We ran DFT (r2SCAN) on Nb7P4 (C2/m) and found that its mean atomic volume is 16 A^3/atom. Measurements on it find a volume of 15.65 Å³/atom (diffraction). When Ca12RuV7O32 (P1) is calculated with hybrid DFT (HSE06), the calculated Eg is 2.3 eV. We ran DFT-PBEsol on ScTiAs (P4/nmm, no. 129) and found that its E_form is -1.1 eV/atom. When Bi₈PtGe₇Se₂₀ (Cm, no. 8) is calculated with r2SCAN+rVV10, the mean atomic volume is 26 A^3/atom. When the (111) surface plane of MoCrB₂ (Amm2, no. 38) (no spin) is calculated with DFT (r2SCAN), the surface energy per unit area is 2.7 J/m^2. When Ba₂ZnAs₂ (Ibam, no. 72) is calculated with DFT-PBEsol, the bulk elastic modulus is 42 GPa. We ran DFT (r2SCAN) on the (110) surface plane of Mg₈Hg₁₆Cd₇SnS₃₂ (I4̄2m, no. 121) and found that its surface energy per unit area is 0.3 J/m^2. When Hf₄AlSi (I422, no. 97) is calculated with DFT (r2SCAN), the elongation of the Wulff shape is 1, the Wulff shape flatness is 1.026, the average surface energy γ_avg of the Wulff particle is 2.15 J/m^2, the formation energy E_f of 5 nm NPs is -0.235 eV/atom and the Wadell sphericity of the Wulff polyhedron is 0.96.